DFT results

Formula & Space group & Case & Method & Remark & Result & measured \\
\hline
orthorhombic WNb & Cmmm & at 10 gigapascals & DFT (r2SCAN) & - & near-Fermi-level density of states (DOS, window half-width ≈ 0.2 eV) 0.584 states/eV per atom; ⟨v$_F$⟩ 7.920 10⁵ m/s; polarization-averaged intraband plasma energy 8.396 eV; ρ$_{0λ}$ averaged over transport directions 6.641 10⁻¹⁶ Ω m² & - \\
Ag2Cu3Ge & R-3m & - & DFT (PBEsol) & - & near-Fermi-level density of states (DOS, window half-width ≈ 0.2 eV) 0.313 states/eV per atom; polarization-averaged intraband plasma energy 6.322 eV; intraband plasma frequency ω$_p$ (E ∥ ab) 5.799 eV; c-axis Drude plasma frequency 7.255 eV; ρ$_{0λ}$ averaged over transport directions 10.53 10⁻¹⁶ Ω m²; ab-plane ρ × λ 12.60 10⁻¹⁶ Ω m² & - \\
hexagonal CuNiBa & P$\bar{6}$m2 & constrained to the BaNiZn lattice & DFT (PBEsol) & - & near-Fermi-level density of states (DOS, window half-width ≈ 0.2 eV) 0.681 states/eV per atom; ⟨v$_F$⟩ 3.619 10⁵ m/s; maximum local spin moment 0.000 μB; polarization-averaged intraband plasma energy 3.527 eV; intraband plasma frequency ω$_p$ (E ∥ ab) 3.893 eV; c-axis Drude plasma frequency 2.650 eV & - \\
monoclinic PtNb$_2$Ta$_2$ & Cm & uniaxial strain ∥ [010]: +2.4% & BEEF-vdW & - & near-Fermi-level density of states (DOS, window half-width ≈ 0.2 eV) 0.840 states/eV per atom; elastic strain energy 4.527 meV per atom; uniaxial tensile stress (negative in compression) 3.460 GPa & - \\
tetragonal Ni$_2$FeMgC & P4/mmm & uniaxial strain ∥ [100]: -0.5% & DFT (r2SCAN) & - & near-Fermi-level density of states (DOS, window half-width ≈ 0.2 eV) 0.564 states/eV per atom; spin polarisation near the Fermi level 14.23 %; maximum local spin moment 2.394 μB & - \\
tetragonal W$_3$Ta$_2$Mo & P4/mmm & - & optB88-vdW & - & near-Fermi-level density of states (DOS, window half-width ≈ 0.2 eV) 0.428 states/eV per atom & - \\
orthorhombic Si$_7$C & Amm2 & +3.38% shear deformation between [100] and [001] & SCAN+rVV10 & - & near-Fermi-level density of states (DOS, window half-width ≈ 0.2 eV) 0.062 states/eV per atom; elastic strain energy 5.440 meV per atom; shearing stress 2.968 GPa & - \\
Heusler AlCo$_2$Nb & - & - & rSCAN & - & near-Fermi-level density of states (DOS, window half-width ≈ 0.2 eV) 0.212 states/eV per atom; ⟨v$_F$⟩ 4.472 10⁵ m/s; spin polarisation near the Fermi level 99.98 %; maximum local spin moment 1.168 μB & ordered moment = 0.67 μB (for Co) \\
CoAu3 & R-3m & - & AM05+SOC & - & near-Fermi-level density of states (DOS, window half-width ≈ 0.2 eV) 0.904 states/eV per atom; maximum local spin moment 1.851 μB; largest magnitude of the atomic orbital moment μ$_L$ 0.107 μB & - \\
orthorhombic AgO$_2$ & Immm & - & DFT (PBEsol) & - & near-Fermi-level density of states (DOS, window half-width ≈ 0.2 eV) 0.969 states/eV per atom; polarization-averaged intraband plasma energy 3.176 eV; ρ$_{0λ}$ averaged over transport directions 11.41 10⁻¹⁶ Ω m² & - \\
orthorhombic Co$_4$WTa & Cmmm & constrained to the TaWMo$_4$ lattice & DFT (r2SCAN) & - & near-Fermi-level density of states (DOS, window half-width ≈ 0.2 eV) 0.725 states/eV per atom; spin polarisation near the Fermi level 2.33 %; maximum local spin moment 1.912 μB & - \\
trigonal In$_3$P$_2$ & P$\bar{3}$m1 & - & hybrid DFT (HSE06) & doubtful & near-Fermi-level density of states (DOS, window half-width ≈ 0.2 eV) 0.293 states/eV per atom & - \\
rhombohedral MoTa$_4$ & R$\bar{3}$m & uniaxial strain ∥ [11$\bar{2}$0]: +1.5% & DFT (r2SCAN) & - & near-Fermi-level density of states (DOS, window half-width ≈ 0.2 eV) 1.019 states/eV per atom; elastic strain energy 2.222 meV per atom; uniaxial tensile stress (negative in compression) 2.817 GPa & - \\
CoSbS & Pmn21 & on the lattice of CoAsS & DFT (PBEsol) & - & near-Fermi-level density of states (DOS, window half-width ≈ 0.2 eV) 0.132 states/eV per atom & - \\
tetragonal Al$_4$W$_2$Sc & I4/mmm & - & MS1 & - & near-Fermi-level density of states (DOS, window half-width ≈ 0.2 eV) 0.450 states/eV per atom & - \\
tetragonal Ga$_3$RuBa & I4mm & - & AM05 & - & near-Fermi-level density of states (DOS, window half-width ≈ 0.2 eV) 0.605 states/eV per atom & - \\
trigonal CuIn$_5$ & P$\bar{3}$m1 & - & optB88-vdW & - & near-Fermi-level density of states (DOS, window half-width ≈ 0.2 eV) 0.461 states/eV per atom & - \\
orthorhombic IrMn & Cmmm & - & optB86b-vdW & not the ground state & near-Fermi-level density of states (DOS, window half-width ≈ 0.2 eV) 1.120 states/eV per atom; ⟨v$_F$⟩ 2.875 10⁵ m/s; spin polarisation near the Fermi level 8.73 %; maximum local spin moment 1.315 μB & - \\
monoclinic RhIr$_5$Si$_4$ & C2/m & +3.6% (001) biaxial strain, out-of-plane dimension fixed & DFT (r2SCAN) & - & near-Fermi-level density of states (DOS, window half-width ≈ 0.2 eV) 0.232 states/eV per atom; elastic strain energy 63.91 meV per atom; avg. in-plane stress (+ = tension) 18.42 GPa & - \\
hexagonal SnNiLa & P6$_3$/mmc & - & hybrid DFT (HSE06) & - & near-Fermi-level density of states (DOS, window half-width ≈ 0.2 eV) 0.854 states/eV per atom & - \\
tetragonal Si$_5$C$_3$Ge$_2$ & I$\bar{4}$m2 & +0.8% (001) biaxial strain & DFT (r2SCAN) & - & near-Fermi-level density of states (DOS, window half-width ≈ 0.2 eV) 0.142 states/eV per atom; avg. in-plane stress (+ = tension) 1.601 GPa & - \\
tetragonal CuAuZn$_2$ & P4/mmm & - & DFT (PBEsol) & - & near-Fermi-level density of states (DOS, window half-width ≈ 0.2 eV) 0.244 states/eV per atom; ⟨v$_F$⟩ 12.19 10⁵ m/s; polarization-averaged intraband plasma energy 8.837 eV; intraband plasma frequency ω$_p$ (E ∥ ab) 8.935 eV; c-axis Drude plasma frequency 8.638 eV; ρ$_{0λ}$ averaged over transport directions 8.312 10⁻¹⁶ Ω m² & - \\
tetragonal GaZnAu$_2$Ba & I$\bar{4}$m2 & - & HSE12s & - & near-Fermi-level density of states (DOS, window half-width ≈ 0.2 eV) 0.435 states/eV per atom & - \\
rhombohedral Ni$_3$Ba & R$\bar{3}$m & uniaxial [0001] strain of +2%, laterally clamped & WC & - & near-Fermi-level density of states (DOS, window half-width ≈ 0.2 eV) 0.996 states/eV per atom; ⟨v$_F$⟩ 2.633 10⁵ m/s & - \\
rhombohedral W$_5$Nb$_2$ & R$\bar{3}$m & -0.5% (0001) biaxial strain & r2SCAN+SOC & - & near-Fermi-level density of states (DOS, window half-width ≈ 0.2 eV) 0.374 states/eV per atom; elastic strain energy 1.100 meV per atom; avg. in-plane stress (+ = tension) -2.026 GPa & - \\
trigonal PbGe$_2$Si$_5$ & P3m1 & - & DFT-LDA & - & near-Fermi-level density of states (DOS, window half-width ≈ 0.2 eV) 0.162 states/eV per atom; Voigt–Reuss–Hill shear modulus 41.31 GPa; Hill Young's modulus E$_H$ 105.2 GPa; C$_{11}$ 133.6 GPa; C$_{12}$ 59.60 GPa; C$_{13}$ 37.56 GPa & - \\
tetragonal AlZnTa & P4/nmm & constrained to the TaAuAl lattice & optB86b-vdW & - & near-Fermi-level density of states (DOS, window half-width ≈ 0.2 eV) 0.491 states/eV per atom & - \\
hexagonal MnCoGe & P63/mmc & - & DFT-LDA & - & near-Fermi-level density of states (DOS, window half-width ≈ 0.2 eV) 0.914 states/eV per atom; spin polarisation near the Fermi level -14.98 %; maximum local spin moment 2.609 μB & ordered moment = 2.4 μB (hexagonal Ni2In-type, for Mn, NMR) \\
CoNiCuAl2 & P3m1 & - & hybrid DFT (HSE06) & - & near-Fermi-level density of states (DOS, window half-width ≈ 0.2 eV) 0.372 states/eV per atom & - \\
rhombohedral antimony & - & +3.38% shear deformation between [1$\bar{1}$00] and [0001] & optB88-vdW & - & near-Fermi-level density of states (DOS, window half-width ≈ 0.2 eV) 0.067 states/eV per atom; elastic strain energy 3.113 meV per atom; shearing stress 0.928 GPa & - \\
hexagonal MnCo$_4$Fe & P6/mmm & - & DFT (PBEsol) & doubtful & near-Fermi-level density of states (DOS, window half-width ≈ 0.2 eV) 1.016 states/eV per atom; spin polarisation near the Fermi level -32.54 %; maximum local spin moment 2.773 μB & - \\
iridium & - & uniaxial strain ∥ [110]: +0.8% & vdW-DF-cx & - & near-Fermi-level density of states (DOS, window half-width ≈ 0.2 eV) 0.934 states/eV per atom; ⟨v$_F$⟩ 7.745 10⁵ m/s; polarization-averaged intraband plasma energy 10.57 eV; ρ$_{0λ}$ averaged over transport directions 3.699 10⁻¹⁶ Ω m²; elastic strain energy 1.636 meV per atom; uniaxial tensile stress (negative in compression) 4.707 GPa & Ir (Fm-3m): product of resistivity and mean free path = 3.8 10⁻¹⁶ Ω m² (film, 295 K, by Fuchs' model, Fuchs-Sondheimer fit of resistivity against thickness) \\